SevenNet-l3i5 (machine-learned potential) predicts that NiAg (R-3m) has a Hill shear modulus of 43.79 GPa, an aggregate Young's modulus Y (VRH) of 118.3 GPa, an elastic stiffness constant C11 of 222.7 GPa, an elastic stiffness constant C12 of 117.5 GPa, an elastic stiffness constant C13 of 80.83 GPa and an elastic stiffness constant C33 of 199.6 GPa. Experiment gives CdS (P63mc) a shear modulus of 15 GPa (hexagonal, 293 K, polycrystal average from single-crystal data), a Young's modulus of 45 GPa, a C11 of 87 GPa (hexagonal, single crystal, 298 K), a C12 of 58.1 GPa (hexagonal, single crystal, constant electric field) and a C13 of 51 GPa. LAK predicts that wurtzite cadmium sulfide has a Hill shear modulus of 17.78 GPa, an aggregate Young's modulus Y (VRH) of 48.38 GPa, an elastic stiffness constant C11 of 82.72 GPa, an elastic stiffness constant C12 of 49.85 GPa and an elastic stiffness constant C13 of 41.36 GPa. As measured, Ta (Im-3m) has a shear modulus of 70 GPa, a Young's modulus of 188 GPa (bcc), a C11 of 260.9 GPa (single crystal, 300 K, adiabatic), a C12 of 161 GPa (bcc), a C44 of 82.6 GPa (cubic, single crystal, 298 K) and a Poisson's ratio of 0.35 (annealed). MACE-MPA-0 (machine-learned potential) predicts that α-tantalum has a Hill shear modulus of 34.28 GPa, an aggregate Young's modulus Y (VRH) of 97.34 GPa, an elastic stiffness constant C11 of 240.6 GPa, an elastic stiffness constant C12 of 183.9 GPa, an elastic stiffness constant C44 of 38.96 GPa and a Poisson's ratio (Hill) of 0.420. PET-OMAD-S (machine-learned potential) predicts that Ga6PAs5 (P3m1) has a Hill shear modulus of 38.07 GPa, an aggregate Young's modulus Y (VRH) of 95.74 GPa, an elastic stiffness constant C11 of 124.5 GPa, an elastic stiffness constant C12 of 40.31 GPa, an elastic stiffness constant C13 of 32.17 GPa and an elastic stiffness constant C33 of 133.7 GPa.